Simulation summary

## Mn2TiO4 (P4322)
Boltzmann equation in r²SCAN+U results
remark: without scattering by spins
lattice thermal conductivity anisotropy κ_max/κ_min at 300 K (r2SCAN+U, BTE): 1.05
lowest directional κ_L at 300 K (r2SCAN+U, phonon BTE): 6.90 W/m·K
Tr(κ_ph)/3 at 300 K from the phonon Boltzmann equation at the r2SCAN+U level: 7.03 W/m·K

## RaCuCdF7 (P21/c)
Boltzmann equation in r²SCAN+U results
remark: without scattering by spins
lattice thermal conductivity anisotropy κ_max/κ_min at 300 K (r2SCAN+U, BTE): 1.04
lowest directional κ_L at 300 K (r2SCAN+U, phonon BTE): 0.80 W/m·K
isotropically averaged lattice contribution to the thermal conductivity at 300 K (DFT+U, r2SCAN functional): 0.818 W/m·K

## Na4CuO3 (Cc)
Boltzmann equation in r²SCAN+U results
remark: without scattering by spins
lattice thermal conductivity anisotropy κ_max/κ_min at 300 K (r2SCAN+U, BTE): 1.19
lowest directional κ_L at 300 K (r2SCAN+U, phonon BTE): 1.01 W/m·K
Tr(κ_ph)/3 at 300 K from the phonon Boltzmann equation at the r2SCAN+U level: 1.11 W/m·K
κ_l,avg at T = 300 K and grain size d = 20 nm from r²SCAN+U: 1.02 W/m·K

## Li3Cr2VO6 (C2/m)
Boltzmann equation in r²SCAN+U results
remark: without scattering by spins
lattice thermal conductivity anisotropy κ_max/κ_min at 300 K (r2SCAN+U, BTE): 2.56
lowest directional κ_L at 300 K (r2SCAN+U, phonon BTE): 6.26 W/m·K
isotropically averaged lattice contribution to the thermal conductivity at 300 K (DFT+U, r2SCAN functional): 11.87 W/m·K

## Sr6YMn(BO3)6 (P-1)
Boltzmann equation in r²SCAN+U results
remark: without scattering by spins
lattice thermal conductivity anisotropy κ_max/κ_min at 300 K (r2SCAN+U, BTE): 1.12
lowest directional κ_L at 300 K (r2SCAN+U, phonon BTE): 1.83 W/m·K
isotropically averaged lattice contribution to the thermal conductivity at 300 K (DFT+U, r2SCAN functional): 1.93 W/m·K

## delafossite cuprous ferrite (R-3m)
Boltzmann equation in r²SCAN+U results
remark: without scattering by spins
lattice thermal conductivity anisotropy κ_max/κ_min at 300 K (r2SCAN+U, BTE): 2.00
lowest directional κ_L at 300 K (r2SCAN+U, phonon BTE): 16.96 W/m·K
Tr(κ_ph)/3 at 300 K from the phonon Boltzmann equation at the r2SCAN+U level: 22.60 W/m·K
κ_l,avg at T = 300 K and grain size d = 20 nm from r²SCAN+U: 6.79 W/m·K
lab value: thermal conductivity 8.6 W/(m K) (301 K)

## orthorhombic chromium orthovanadate (Cmcm)
Boltzmann equation in r²SCAN+U results
remark: without scattering by spins
lattice thermal conductivity anisotropy κ_max/κ_min at 300 K (r2SCAN+U, BTE): 1.11
lowest directional κ_L at 300 K (r2SCAN+U, phonon BTE): 26.47 W/m·K
isotropically averaged lattice contribution to the thermal conductivity at 300 K (DFT+U, r2SCAN functional): 28.27 W/m·K

## Ca3Mg2Fe(CO3)6 (P-1)
Boltzmann equation in r²SCAN+U results
remark: without scattering by spins
lattice thermal conductivity anisotropy κ_max/κ_min at 300 K (r2SCAN+U, BTE): 1.29
lowest directional κ_L at 300 K (r2SCAN+U, phonon BTE): 3.91 W/m·K
isotropically averaged lattice contribution to the thermal conductivity at 300 K (DFT+U, r2SCAN functional): 4.58 W/m·K

## NiCoV4O12 (C2)
Boltzmann equation in r²SCAN+U results
remark: without scattering by spins
lattice thermal conductivity anisotropy κ_max/κ_min at 300 K (r2SCAN+U, BTE): 1.87
lowest directional κ_L at 300 K (r2SCAN+U, phonon BTE): 2.10 W/m·K
isotropically averaged lattice contribution to the thermal conductivity at 300 K (DFT+U, r2SCAN functional): 2.80 W/m·K

## ZnNi2O4 (I41/a)
Boltzmann equation in r²SCAN+U results
remark: without scattering by spins
lattice thermal conductivity anisotropy κ_max/κ_min at 300 K (r2SCAN+U, BTE): 1.06
lowest directional κ_L at 300 K (r2SCAN+U, phonon BTE): 21.54 W/m·K
isotropically averaged lattice contribution to the thermal conductivity at 300 K (DFT+U, r2SCAN functional): 21.97 W/m·K

## MgMo2O4 (Fd-3m)
Boltzmann equation in r²SCAN+U results
remark: without scattering by spins
lattice thermal conductivity anisotropy κ_max/κ_min at 300 K (r2SCAN+U, BTE): 1.00
lowest directional κ_L at 300 K (r2SCAN+U, phonon BTE): 30.16 W/m·K
Tr(κ_ph)/3 at 300 K from the phonon Boltzmann equation at the r2SCAN+U level: 30.16 W/m·K
κ_l,avg at T = 300 K and grain size d = 50 nm from r²SCAN+U: 9.4 W/m·K

## α-Cu3V2O8 (P-1)
Boltzmann equation in r²SCAN+U results
remark: without scattering by spins
lattice thermal conductivity anisotropy κ_max/κ_min at 300 K (r2SCAN+U, BTE): 2.83
lowest directional κ_L at 300 K (r2SCAN+U, phonon BTE): 1.48 W/m·K
Tr(κ_ph)/3 at 300 K from the phonon Boltzmann equation at the r2SCAN+U level: 2.90 W/m·K
κ_l,avg at T = 300 K and grain size d = 20 nm from r²SCAN+U: 1.91 W/m·K

## Mg5VO6 (C2/m)
Boltzmann equation in r²SCAN+U results
remark: without scattering by spins
lattice thermal conductivity anisotropy κ_max/κ_min at 300 K (r2SCAN+U, BTE): 1.18
r2SCAN+U phonon thermal conductivity at 300 K in the direction of poorest heat conduction: 28.6 W/m·K
Tr(κ_ph)/3 at 300 K from the phonon Boltzmann equation at the r2SCAN+U level: 30.85 W/m·K

## Ni-diopside (CaNiSi2O6)
Boltzmann equation in r²SCAN+U results
remark: without scattering by spins
lattice thermal conductivity anisotropy κ_max/κ_min at 300 K (r2SCAN+U, BTE): 1.76
lowest directional κ_L at 300 K (r2SCAN+U, phonon BTE): 5.97 W/m·K
isotropically averaged lattice contribution to the thermal conductivity at 300 K (DFT+U, r2SCAN functional): 7.80 W/m·K

## MgVO2 (R-3m)
Boltzmann equation in r²SCAN+U results
remark: without scattering by spins
lattice thermal conductivity anisotropy κ_max/κ_min at 300 K (r2SCAN+U, BTE): 1.09
lowest directional κ_L at 300 K (r2SCAN+U, phonon BTE): 30.14 W/m·K
Tr(κ_ph)/3 at 300 K from the phonon Boltzmann equation at the r2SCAN+U level: 31.00 W/m·K
κ_l,avg at T = 300 K and grain size d = 20 nm from r²SCAN+U: 11.6 W/m·K

## CuMg2V2O8 (P21/c)
Boltzmann equation in r²SCAN+U results
remark: without scattering by spins
lattice thermal conductivity anisotropy κ_max/κ_min at 300 K (r2SCAN+U, BTE): 1.32
lowest directional κ_L at 300 K (r2SCAN+U, phonon BTE): 5.45 W/m·K
isotropically averaged lattice contribution to the thermal conductivity at 300 K (DFT+U, r2SCAN functional): 6.58 W/m·K

## Y2MnFeO6 (P21/c)
Boltzmann equation in r²SCAN+U results
remark: without scattering by spins
lattice thermal conductivity anisotropy κ_max/κ_min at 300 K (r2SCAN+U, BTE): 1.49
lowest directional κ_L at 300 K (r2SCAN+U, phonon BTE): 3.56 W/m·K
Tr(κ_ph)/3 at 300 K from the phonon Boltzmann equation at the r2SCAN+U level: 4.35 W/m·K
κ_l,avg at T = 300 K and grain size d = 50 nm from r²SCAN+U: 2.9 W/m·K

## Cu2FeO2(BO3) (P21/c)
Boltzmann equation in r²SCAN+U results
remark: without scattering by spins
lattice thermal conductivity anisotropy κ_max/κ_min at 300 K (r2SCAN+U, BTE): 2.13
lowest directional κ_L at 300 K (r2SCAN+U, phonon BTE): 4.38 W/m·K
Tr(κ_ph)/3 at 300 K from the phonon Boltzmann equation at the r2SCAN+U level: 6.07 W/m·K
κ_l,avg at T = 300 K and grain size d = 50 nm from r²SCAN+U: 4.1 W/m·K

## MgMo2O5 (Cmcm)
Boltzmann equation in r²SCAN+U results
remark: without scattering by spins
lattice thermal conductivity anisotropy κ_max/κ_min at 300 K (r2SCAN+U, BTE): 1.27
lowest directional κ_L at 300 K (r2SCAN+U, phonon BTE): 6.06 W/m·K
Tr(κ_ph)/3 at 300 K from the phonon Boltzmann equation at the r2SCAN+U level: 6.84 W/m·K

## MgNi2F6 (P-31m)
Boltzmann equation in r²SCAN+U results
remark: without scattering by spins
lattice thermal conductivity anisotropy κ_max/κ_min at 300 K (r2SCAN+U, BTE): 1.24
lowest directional κ_L at 300 K (r2SCAN+U, phonon BTE): 9.64 W/m·K
Tr(κ_ph)/3 at 300 K from the phonon Boltzmann equation at the r2SCAN+U level: 11.16 W/m·K

## Fe2O3 (Ia-3)
Boltzmann equation in r²SCAN+U results
remark: without scattering by spins
lattice thermal conductivity anisotropy κ_max/κ_min at 300 K (r2SCAN+U, BTE): 1.00
lowest directional κ_L at 300 K (r2SCAN+U, phonon BTE): 10.28 W/m·K
isotropically averaged lattice contribution to the thermal conductivity at 300 K (DFT+U, r2SCAN functional): 10.28 W/m·K
lab value: Fe2O3 (hematite, R-3c): thermal conductivity 11.28 W/(m K) (293 K)

## CaLaFeTaO6 (Pc)
Boltzmann equation in r²SCAN+U results
remark: without scattering by spins
lattice thermal conductivity anisotropy κ_max/κ_min at 300 K (r2SCAN+U, BTE): 1.33
r2SCAN+U phonon thermal conductivity at 300 K in the direction of poorest heat conduction: 2.51 W/m·K
Tr(κ_ph)/3 at 300 K from the phonon Boltzmann equation at the r2SCAN+U level: 2.88 W/m·K

## Cu2CoSiO5 (C2/m)
Boltzmann equation in r²SCAN+U results
remark: without scattering by spins
lattice thermal conductivity anisotropy κ_max/κ_min at 300 K (r2SCAN+U, BTE): 2.86
lowest directional κ_L at 300 K (r2SCAN+U, phonon BTE): 2.54 W/m·K
isotropically averaged lattice contribution to the thermal conductivity at 300 K (DFT+U, r2SCAN functional): 4.67 W/m·K

## potassium chromite (P63/mmc)
Boltzmann equation in r²SCAN+U results
remark: without scattering by spins
lattice thermal conductivity anisotropy κ_max/κ_min at 300 K (r2SCAN+U, BTE): 2.07
r2SCAN+U phonon thermal conductivity at 300 K in the direction of poorest heat conduction: 13.7 W/m·K
Tr(κ_ph)/3 at 300 K from the phonon Boltzmann equation at the r2SCAN+U level: 23.53 W/m·K

## FeVMoO7 (P-1)
Boltzmann equation in r²SCAN+U results
remark: without scattering by spins
lattice thermal conductivity anisotropy κ_max/κ_min at 300 K (r2SCAN+U, BTE): 1.73
lowest directional κ_L at 300 K (r2SCAN+U, phonon BTE): 1.12 W/m·K
isotropically averaged lattice contribution to the thermal conductivity at 300 K (DFT+U, r2SCAN functional): 1.51 W/m·K

## Cd3CoFe8O16 (P-4m2)
Boltzmann equation in r²SCAN+U results
remark: without scattering by spins
lattice thermal conductivity anisotropy κ_max/κ_min at 300 K (r2SCAN+U, BTE): 1.01
lowest directional κ_L at 300 K (r2SCAN+U, phonon BTE): 8.13 W/m·K
isotropically averaged lattice contribution to the thermal conductivity at 300 K (DFT+U, r2SCAN functional): 8.20 W/m·K

## SrCoGe2O6 (C2/c)
Boltzmann equation in r²SCAN+U results
remark: without scattering by spins
lattice thermal conductivity anisotropy κ_max/κ_min at 300 K (r2SCAN+U, BTE): 1.36
r2SCAN+U phonon thermal conductivity at 300 K in the direction of poorest heat conduction: 4.17 W/m·K
Tr(κ_ph)/3 at 300 K from the phonon Boltzmann equation at the r2SCAN+U level: 4.92 W/m·K

## Mg2CoV2O8 (Cmce)
Boltzmann equation in r²SCAN+U results
remark: without scattering by spins
lattice thermal conductivity anisotropy κ_max/κ_min at 300 K (r2SCAN+U, BTE): 1.17
lowest directional κ_L at 300 K (r2SCAN+U, phonon BTE): 7.16 W/m·K
isotropically averaged lattice contribution to the thermal conductivity at 300 K (DFT+U, r2SCAN functional): 7.90 W/m·K

## AgCrO4 (P-1)
Boltzmann equation in r²SCAN+U results
remark: without scattering by spins
lattice thermal conductivity anisotropy κ_max/κ_min at 300 K (r2SCAN+U, BTE): 4.26
lowest directional κ_L at 300 K (r2SCAN+U, phonon BTE): 0.85 W/m·K
Tr(κ_ph)/3 at 300 K from the phonon Boltzmann equation at the r2SCAN+U level: 2.36 W/m·K

## olivine manganese orthogermanate
Boltzmann equation in r²SCAN+U results
remark: without scattering by spins
lattice thermal conductivity anisotropy κ_max/κ_min at 300 K (r2SCAN+U, BTE): 2.03
lowest directional κ_L at 300 K (r2SCAN+U, phonon BTE): 2.31 W/m·K
Tr(κ_ph)/3 at 300 K from the phonon Boltzmann equation at the r2SCAN+U level: 3.81 W/m·K

## Co2FeO4 (Imma)
Boltzmann equation in r²SCAN+U results
remark: without scattering by spins
lattice thermal conductivity anisotropy κ_max/κ_min at 300 K (r2SCAN+U, BTE): 1.05
lowest directional κ_L at 300 K (r2SCAN+U, phonon BTE): 31.10 W/m·K
isotropically averaged lattice contribution to the thermal conductivity at 300 K (DFT+U, r2SCAN functional): 31.71 W/m·K

## Bi2MnPdO6 (C2/c)
Boltzmann equation in r²SCAN+U results
remark: without scattering by spins
lattice thermal conductivity anisotropy κ_max/κ_min at 300 K (r2SCAN+U, BTE): 1.18
lowest directional κ_L at 300 K (r2SCAN+U, phonon BTE): 2.49 W/m·K
isotropically averaged lattice contribution to the thermal conductivity at 300 K (DFT+U, r2SCAN functional): 2.72 W/m·K